Computed values

Calculations on trigonal HfSnSe2Te2 in P-3m1, trigonal with LDA yield a near-Fermi-level density of states (DOS, window half-width ≈ 0.2 eV) of 0.177 states/eV per atom.

Calculations on monoclinic La2Zn2AlGa in Cm, monoclinic with HSE06 yield a theoretical electronic band gap of 0.00 eV.

Calculations on Li3P in Pm-3n with MACE-MPA-0 (machine-learned potential) yield a volume of 13.6 A^3/atom. When Li3P (P63/mmc) is measured, the volume is 14.63 Å³/atom (167 K, diffraction).

Calculations on orthorhombic NiP2 in Pnnm, orthorhombic with r2SCAN yield a volume of 13.7 A^3/atom. In the lab, NiP2 (C2/c) shows a volume of 14.50 Å³/atom (diffraction).

Calculations on trigonal Mg3Mn3Se4Te2 in P3m1, trigonal (biaxial ε_∥ = +2%, (0001) plane) with HSE06 (remark: not the ground state) yield a cell length a of 4.402 Å, a c-axis lattice parameter of 20.85 Å, a ρ of 3.837 g cm⁻³, a mean distance to the closest neighbouring atom of 2.612 Å, a smallest first-neighbour distance of selenium of 2.561 Å and a distance from selenium to the furthest atom in its first coordination sphere of 2.646 Å.

With HSE06, we obtain for monoclinic Mg5AsP7 in Cm, monoclinic a theoretical electronic band gap of 1.03 eV.

With HSE06+D3(BJ), we obtain for 3R-WS2 in R3m (at 1.5 GPa) a theoretical electronic band gap of 1.25 eV. Measurements on WS2 (3R, R3m) at ambient pressure find an optical gap of 2.07 eV.

With PBEsol, we obtain for cubic Ti6PdPb in Pm-3, cubic (remark: without LO-TO splitting) a maximum zone-center phonon frequency (no LO-TO splitting) of 319 cm-1.